Computed values

| crystal | space group | system | functional | remark | result | experimental value |
|---|---|---|---|---|---|---|
| CeNi2Al3 | P6/mmm | - | vdW-DF2 | - | spin moment of Ce 0.00 μB | - |
| rock-salt PbTe | Fm-3m | - | r2SCAN+D4 | - | bulk modulus 40 GPa | bulk modulus = 45.6 GPa (rock salt, 0 K, ultrasonic wave velocity in single crystal) |
| rock-salt LiBr | Fm-3m | on the r2SCAN structure | r2SCAN with independent particles and G0W0's gap | - | electronic permittivity 3.00 | electronic permittivity = 3.16 (293 K) |
| chromium tetraphosphide | C2/c | - | HSE06+D3 | - | spin moment of Cr 1.63 μB | - |
| Ba6Ge25 | P4132 | - | r2SCANh | - | volume 25.2 Å³/atom | - |
| strontium nitrate | Pa$\bar{3}$ | - | DFT (PBEsol) | - | energy of formation -1.23 eV/atom | formation enthalpy = -975.9 kJ/mol (298 K) |
| B2 ScAg | Pm-3m | - | rev-vdW-DF2 | - | energy of formation -0.31 eV/atom | formation enthalpy = -52.5 kJ/mol |
| Sn$_{4}$As$_{3}$ | R$\bar{3}$m | - | optB86b-vdW | - | energy of formation -0.10 eV/atom | - |
| zinc aluminate spinel | - | r²SCAN-relaxed geometry | PBE0 | - | theoretical band gap 6.72 eV | - |
| wurtzite magnesium telluride | - | - | r2SCAN+D4 | - | lattice constant a 4.561 Å; lattice constant c 7.427 Å | a = 4.54, c = 7.39 Å (wurtzite, 298 K) |
| NdAlGe | I4$_{1}$md | - | r2SCAN+D4 | - | volume 22.1 Å³/atom | - |
| cubic magnesium germanide | - | - | PET-MAD (a learned potential that was trained on r2SCAN), at its own relaxed structure and not DFT's | - | energy of formation -0.36 eV/atom | formation enthalpy = -114 kJ/mol |
| In$_{2}$BP$_{3}$O$_{12}$ | P6$_{3}$/m | - | optB88-vdW | - | volume 12.7 Å³/atom | volume = 12.42 Å³/atom (293 K, diffraction) |
| titanium(III) oxychloride | Pmmn | - | HSE06+D3 | - | elastic constant C33 37.9 GPa; elastic constant C44 16.0 GPa; elastic constant C66 55.9 GPa | - |
| cubic rubidium hexabromostannate | - | geometry optimized at the r²SCAN+rVV10 level | G₀W₀@PBE | - | theoretical least direct gap 3.19 eV | - |
| o-Ni$_{4}$B$_{3}$ | - | - | revPBE | - | energy of formation -0.27 eV/atom | formation enthalpy = -179.1 kJ/mol (orthorhombic, 298 K) |
| K2Mn(SO4)2·2H2O | P-1 | - | vdW-DF-cx | - | theoretical least direct gap 2.65 eV | - |
| cadmium chloride | R$\bar{3}$m | geometry optimized at the r²SCAN+rVV10 level | r2SCAN0 | - | theoretical band gap 6.04 eV | band gap = 6.4 eV (single crystal, near-normal-incidence reflectance) |
| rock-salt potassium fluoride | - | - | PET-MAD (a learned potential that was trained on r2SCAN), at its own relaxed structure and not DFT's | - | energy of formation -2.96 eV/atom | formation enthalpy = -568.6 kJ/mol (298 K) |
| rhombohedral B4C | R-3m | - | revPBE+D3 | - | energy of formation -0.03 eV/atom | formation enthalpy = -17.1 kcal/mol (298 K) |
| tantalum nickel sulfide | Cmcm | - | HSEsol | - | energy of formation -1.08 eV/atom | - |
| B2 ZrRu | Pm-3m | - | vdW-DF3-opt2 | - | net moment 0.00 μB/atom | - |
| C15 ZrCr2 | Fd-3m | - | r2SCAN0 | - | volume 18.8 Å³/atom | volume = 15.65 Å³/atom (diffraction) |
| cubic CoSe2 | Pa-3 | - | HSEsol | - | spin moment of Co 1.29 μB | - |
| szomolnokite (FeSO$_{4}$·H$_{2}$O) | - | - | LAK | in its own antiferromagnetic order | net moment 0.00 μB/atom | - |
| iron phosphorus trisulfide | C2/m | - | r2SCAN+rVV10 | - | energy of formation -0.42 eV/atom | - |
| rutile magnesium fluoride | P4$_{2}$/mnm | - | DFT (PBEsol) | - | energy of formation -3.53 eV/atom | formation enthalpy = -1124 kJ/mol (quoted CODATA key value) |
| cotunnite (lead chloride) | - | - | r2SCAN+rVV10 | - | lattice constant a 7.565 Å; lattice constant b 4.520 Å; lattice constant c 9.050 Å | a = 7.605 Å (compiled crystal data, on the paper's own axes) |
| sillenite-type bismuth silicon oxide | - | - | B3LYP | - | theoretical band gap 4.05 eV | band gap = 3.4 eV (80 K, photocurrent excitation) |
| Na2WO4 | Fd-3m | - | DFT-LDA | - | electronic permittivity 2.95 | - |
| orthorhombic calcium zirconate | - | - | PBE0 | - | theoretical least direct gap 6.43 eV | - |
| EuCd$_{2}$P$_{2}$ | P$\bar{3}$m1 | - | HSEsol | - | energy of formation -0.71 eV/atom | - |